r²SCAN gives Mg3HgZn2S6 in Cm, no. 8 a calculated width of the largest electronic gap close to EF of 2.188 eV and a calculated electronic gap between occupied and empty levels of 2.188 eV.

HSE gives the Ir(V) defect in mcbirneyite (Cu3V2O8) (1 in every 4 substituted) (remark: doubtful) a calculated width of the largest electronic gap close to EF of 1.821 eV, a calculated electronic gap between occupied and empty levels of 1.821 eV, a M_tot per cell of 2 μB and a maximum spin magnetic moment on a single atom of 0.758 μB. Measurements on undoped Cu3V2O8 (P-1) find a band gap of 2.18 eV (powder, diffuse reflectance).

HSE06+D3(BJ) predicts that BaSe2O5 in C2/c, no. 15 has a calculated width of the largest electronic gap close to EF of 4.361 eV and a calculated electronic gap between occupied and empty levels of 4.361 eV.

DD-PBE0 gives Na2LiRhH6 in P-3m1, no. 164 a calculated width of the largest electronic gap close to EF of 5.261 eV and a calculated electronic gap between occupied and empty levels of 5.261 eV.

HISS predicts that the neutral N(i) defect in Zr2N2O in I4/mmm, no. 139 (25-site supercell) has a calculated width of the largest electronic gap close to EF of 2.892 eV, a calculated electronic gap between occupied and empty levels of 2.892 eV, a M_tot per cell of 1 μB and a maximum spin magnetic moment on a single atom of 0.388 μB.

HSE06+D3 gives the Ge(O) defect in O1-NiO2 (1 in every 18 substituted) a calculated width of the largest electronic gap close to EF of 1.627 eV and a calculated electronic gap between occupied and empty levels of 1.627 eV.

rVV10 gives the neutral V(N) defect (site 8 of 8) in Sc4InGa3N8 in P3m1, no. 156 (48-site supercell) (remark: doubtful: the moment doesn't fit the electron count, so bands are partly filled on this k-mesh) a calculated width of the largest electronic gap close to EF of 0.844 eV and a calculated electronic gap between occupied and empty levels of 0.000 eV.

r2SCAN+rVV10 predicts that the Au(Zn) defect in InGaZnO4 in R3m, no. 160 (1 in every 4 substituted) has a calculated width of the largest electronic gap close to EF of 0.379 eV and a calculated electronic gap between occupied and empty levels of 0.379 eV. When undoped InGaZnO4 (R-3m) is measured, the band gap is 3.5 eV (single crystal).

evGW0@r2SCAN gives the neutral V(H) defect in YC3O6H3 in R3m, no. 160 (26-site supercell) a calculated width of the largest electronic gap close to EF of 5.242 eV and a calculated electronic gap between occupied and empty levels of 5.242 eV.

ωB97X gives a neutral Hf vacancy in Ba2HfSe4 in P21/m (28-atom cell) a calculated width of the largest electronic gap close to EF of 6.901 eV and a calculated electronic gap between occupied and empty levels of 6.901 eV.

HSE gives the Ti(Ir) defect in NaBaIrH6 in F-43m, no. 216 (1 in every 4 substituted) (remark: doubtful: the cells may be in different spin or electronic states, so their differences needn't come from the stated change) a calculated width of the largest electronic gap close to EF of 2.121 eV and a calculated electronic gap between occupied and empty levels of 2.121 eV.

GGA-PBEsol gives the neutral V(Na) defect (site 1 of 2) in Na2SrPbCl6 in R3, no. 146 (40-site supercell) (remark: doubtful: the moment doesn't fit the electron count, so bands are partly filled on this k-mesh) a calculated width of the largest electronic gap close to EF of 4.281 eV and a calculated electronic gap between occupied and empty levels of 0.000 eV.

HSE gives Te substituting for I (1-fold site) in AgTl2I3 in R-3 (1 in 18) a calculated width of the largest electronic gap close to EF of 2.333 eV, a calculated electronic gap between occupied and empty levels of 0.000 eV, a M_tot per cell of 1 μB and a maximum spin magnetic moment on a single atom of 0.434 μB.

MS-PBEl predicts that the Zr(Pb) defect in rock-salt PbSe in Fm-3m, no. 225 (1 in every 16 substituted) (remark: doubtful: the moment doesn't fit the electron count, so bands are partly filled on this k-mesh) has a calculated width of the largest electronic gap close to EF of 0.800 eV and a calculated electronic gap between occupied and empty levels of 0.000 eV. Experiment gives undoped PbSe (cubic, Fm-3m) a band gap of 0.28 eV.

PBEsol+D3 predicts that a neutral O vacancy (site 1 of 4) in RbLiCd3O4 in Cm (27-atom cell) has a calculated width of the largest electronic gap close to EF of 1.266 eV and a calculated electronic gap between occupied and empty levels of 1.266 eV.

GGA-PBEsol predicts that the neutral V(Zn) defect in MgCdZnSe3 in P3m1, no. 156 (54-site supercell) has a calculated width of the largest electronic gap close to EF of 1.114 eV and a calculated electronic gap between occupied and empty levels of 0.000 eV.

GGA-PBEsol predicts that the In(Tl) defect in TlBi2Cl7 in P-1, no. 2 (1 in every 4 substituted) has a calculated width of the largest electronic gap close to EF of 2.467 eV and a calculated electronic gap between occupied and empty levels of 2.467 eV.

r2SCAN+D4 predicts that K substituting for Cs (next to 6 Br) in Cs5AgBr4 in I4/mmm (20% K) has a calculated width of the largest electronic gap close to EF of 1.806 eV and a calculated electronic gap between occupied and empty levels of 1.806 eV.

sX-LDA predicts that Ti substituting for Zr in reidite (ZrSiO4) in I41/a (1 in 4) has a calculated width of the largest electronic gap close to EF of 4.116 eV and a calculated electronic gap between occupied and empty levels of 4.116 eV. In experiments on undoped ZrSiO4 (I41/amd), the band gap is 7.1 eV (estimate from synchrotron-excited luminescence spectra).

r2SCAN+D3(BJ) gives a neutral In vacancy in Li2InAlSe4 in I-42m (40-atom cell) a calculated width of the largest electronic gap close to EF of 0.931 eV and a calculated electronic gap between occupied and empty levels of 0.528 eV.

LDA predicts that Ba2SiO4 in P21/m, no. 11 has a calculated width of the largest electronic gap close to EF of 4.247 eV and a calculated electronic gap between occupied and empty levels of 4.247 eV.

HSE predicts that the Ca(Rb) defect in CsRb2MgBr5 in Immm, no. 71 (1 in every 8 substituted) has a calculated width of the largest electronic gap close to EF of 4.499 eV and a calculated electronic gap between occupied and empty levels of 0.000 eV.

HSEsol gives a neutral Cd vacancy (site 1 of 6) in Cd8S5SeTe2 in Pmm2 (32-atom cell) (remark: doubtful) a calculated width of the largest electronic gap close to EF of 0.786 eV.

HSE predicts that the Fe(Mn) defect in Na2MnGeO4 in Pc, no. 7 (1 in every 4 substituted) (remark: doubtful) has a calculated width of the largest electronic gap close to EF of 1.814 eV.

r2SCAN0 predicts that Ga3Al3PSb5 in Pmm2, no. 25 has a calculated width of the largest electronic gap close to EF of 1.798 eV and a calculated electronic gap between occupied and empty levels of 1.798 eV.

B3LYP gives the neutral V(O) defect (site 3 of 3) in Sr3La4O9 in R3, no. 146 (32-site supercell) a calculated width of the largest electronic gap close to EF of 3.014 eV and a calculated electronic gap between occupied and empty levels of 0.977 eV.

HSE gives the neutral P(N) defect (site 2 of 4) in GaAl5N4P2 in P3m1, no. 156 (36-site supercell) a calculated width of the largest electronic gap close to EF of 0.416 eV and a calculated electronic gap between occupied and empty levels of 0.416 eV.

HSEsol predicts that MnSb2S4 in P-1, no. 2 (remark: not the ground state) has a calculated width of the largest electronic gap close to EF of 1.626 eV, a calculated electronic gap between occupied and empty levels of 1.626 eV and a maximum spin magnetic moment on a single atom of 4.531 μB. In experiments on MnSb2S4 (phase not stated), the band gap is 1.0 eV (600 to 750 K, thermal gap, electrical conductivity).

B3PW91 predicts that the C(N) defect (site 3 of 3) in In2Al3N5 in I-4m2, no. 119 (1 in every 25 substituted) has a calculated width of the largest electronic gap close to EF of 1.914 eV, a calculated electronic gap between occupied and empty levels of 1.914 eV, a M_tot per cell of 1 μB and a maximum spin magnetic moment on a single atom of 0.296 μB.

mTASK gives SrBe2PAs in I4mm a calculated width of the largest electronic gap close to EF of 1.685 eV and a calculated electronic gap between occupied and empty levels of 1.685 eV.

LDA gives Sn4S6SeTe in Cm a calculated width of the largest electronic gap close to EF of 0.223 eV and a calculated electronic gap between occupied and empty levels of 0.223 eV.

HSE gives the Co(Zr) defect in cubic BaZrO3 (1 in every 8 substituted) (remark: doubtful) a calculated width of the largest electronic gap close to EF of 1.677 eV, a calculated electronic gap between occupied and empty levels of 1.677 eV, a M_tot per cell of 5 μB and a maximum spin magnetic moment on a single atom of 3.434 μB. In the lab, undoped BaZrO3 (Pm-3m) shows a band gap of 5.1 eV (powder, UV-vis diffuse reflectance).